DFT results

| compound | symmetry | functional | result | observed |
|---|---|---|---|---|
| rhombohedral H1 Mo1 N3 Si1 | R3m | HSE06 | calculated least direct gap 2.62 eV | - |
| triclinic Ca1 O12 Sn3 Ti4 | P-1 | PBEsol | volume 14 Å³/atom | - |
| tetragonal Ge3 Tc5 | I4/mcm | r²SCAN | mean surface energy of the equilibrium shape 1.43 J/m²; share of the equilibrium shape on its main form of face 37 %; flatness of the equilibrium shape 1.02; elongation of the equilibrium shape 1; sphericity of the equilibrium shape 0.95; formation energy of a 5 nm particle 0.127 eV per atom | - |
| monoclinic Al1 B2 In1 O6 | C2 | r²SCAN | magnetic moment 0.0 μB/atom | - |
| tetragonal Cd4 Mg1 O5 | I4/m | r²SCAN | volume 12 Å³/atom | - |
| orthorhombic tungsten trioxide (WO3) | Ima2 | r²SCAN | volume 14 Å³/atom | WO3 (P21/c): volume = 13.22 Å³/atom (diffraction) |
| triclinic N4 O4 Ti6 Tl1 | P-1 | r²SCAN | magnetic moment 0.0 μB/atom | - |
| tetragonal Al1 Ga2 Ta1 | P4/mmm | r²SCAN | magnetic moment 0.0 μB/atom | - |